Computed values

Crystal  Space group  System  Theory  Remark  Largest single-site spin moment (m_max) [μ_B]  experimental value
NaH  I4/mmm, No. 139  Sr incorporated on the Na sublattice, under +1% of biaxial strain in the (001) plane, 1 in 16  PBEsol  -  0.118  -
Li₂Mn₃NbO₈  C2/m, No. 12  -  PBEsol+U  -  3.805  -
Pd  -  (10-10) film, about 14 Å thick, with Rh for the outermost Pd  PBE  doubtful  0.343  -
BaMn₂Sb₂  I4/mmm, No. 139  -  r²SCAN+rVV10  -  4.153  ordered moment = 3.83 μB (tetragonal ThCr2Si2-type, single crystal, for Mn, 6 K, single-crystal neutron diffraction)
Al₂NP  R3m, No. 160  Ge incorporated on the P sublattice, 7.69% Ge  r²SCAN  -  0.154  -
MnI2  P-3m1  -  LDA  not the ground state  4.215  ordered moment = 4.6 μB (hexagonal, for Mn, neutron diffraction)
NiCu₂  -  (010)-oriented film, about 11 Å thick, with Ag for the outermost Cu  LDA  doubtful  0.156  -
B3 AlAs  -  neutral antisite Al on the As sublattice, 32-atom cell  PBE+D3(BJ)  -  0.141  -
Al3B2P5  Cm  S substituting for P (next to 1 Al and 3 B), 1 in 15  LAK  -  0.296  -
cubic SrTiO₃  Pm3̄m, No. 221  neutral vacant Sr site, 35-atom cell  PBE+U  -  0.120  -
CrOCl  Pmmn, No. 59  -  rev-vdW-DF2  -  2.831  -
Co₃Au  Pm3̄m, No. 221  (111) slab, 8.4 Å film  PBE  -  1.879  -
V₂O₅  Pnma, No. 62  neutral vacant O site (site 1 of 4), 28-atom cell  PBE  doubtful  0.693  -
NiV₂O₆  C2/m, No. 12  2D sheet, 2 layers  rev-vdW-DF2  -  1.476  -
CsCl-type SiCo  Pm-3m  Pt substituting for Co, 1 in 16  r²SCAN  -  1.038  -
NaCrSe₂  R3̄m, No. 166  -  PBEsol0  -  3.057  ordered moment = 2.36 μB (for Cr, powder neutron diffraction)
CrBr₃  R3̄, No. 148  -  r²SCAN+rVV10  -  3.045  ordered moment = 2.74 μB (rhombohedral layered, for Cr, 6 K, neutron powder diffraction)
VO₂  -  (100)-oriented film, about 11 Å thick, with Se for the outermost O  HSE06+D3(BJ)-ATM  -  1.074  -
Na2ZnSe2  Ibam  N substituting for Se, 25% N  PBE  doubtful  0.264  -
MnCrAl₂O₄Cl₄  Fmm2, No. 42  2D sheet, 2 layers  r²SCAN+rVV10  -  3.298  -
α-Sr2CrO4  I4/mmm  -  PBEsol  doubtful  1.461  -
V₂CoNiSi₂  P4̄m2, No. 115  -  PBE  -  0.284  -
LaSc₂RuO₆  R3, No. 146  -  PBE  -  0.780  -
TiV₃O₈  Cmmm, No. 65  -  HSEsol  -  0.828  -